At the SevenNet-l3i5 (machine-learned potential) level, Ruddlesden-Popper Ba2PbO4 (I4/mmm) shows a volume per atom of 18.5 Å³/atom. In experiments on Ba2PbO4 (I4/mmm), the volume is 17.44 Å³/atom (diffraction).
At the MACE-MPA-0 (machine-learned potential) level, C3Ge2Si5 (Cm, #8) shows a volume per atom of 13.9 Å³/atom.
At the MACE-MPA-0 (machine-learned potential) level, hexagonal GeSb2Te4 (R-3m, #166) shows a volume per atom of 30.4 Å³/atom.
At the GFN1-xTB (tight binding) level, SnSiGe2 (Pmm2) shows a volume per atom of 25.5 Å³/atom.
According to GFN1-xTB (tight binding), Ge3Si (P-4m2, #115) has a volume per atom of 23.7 Å³/atom.
According to SevenNet-l3i5+D3(BJ) (machine-learned potential), 1T-HfSe2 (P-3m1, #164) has a volume per atom of 24.5 Å³/atom.
According to DFT-PBE, ZrTiSi4 (P21/m) has a volume per atom of 15.6 Å³/atom.
At the DFT-PBE level, BiS2 (C2/m, #12) shows a volume per atom of 25.6 Å³/atom.
According to DFT-PBE, Co2HfSi2 (I4/mmm, #139) has a volume per atom of 13.3 Å³/atom.
At the SevenNet-0 (machine-learned potential) level, HfSnGe2Si4O16 (C2) shows a volume per atom of 17.1 Å³/atom.
According to DFT-PBE, As3Lu2PSc2 (I4/mmm, #139) has a volume per atom of 21.5 Å³/atom.
According to MACE-MPA-0 (machine-learned potential), Al4PSb3 (I-42m, #121) has a volume per atom of 27.1 Å³/atom.
At the PET-OMat-S (machine-learned potential) level, InO3V (R3c, #161) shows a volume per atom of 11.9 Å³/atom.
According to Stillinger-Weber (force field), Hg2TeS (P-4m2) has a volume per atom of 29.1 Å³/atom.
At the PET-OMat-S (machine-learned potential) level, B2 AlCo (Pm-3m, #221) shows a volume per atom of 11.6 Å³/atom.
At the PET-MAD-S 1.6 (machine-learned potential) level, Ge3Sn3Si2 (Cm) shows a volume per atom of 28.0 Å³/atom.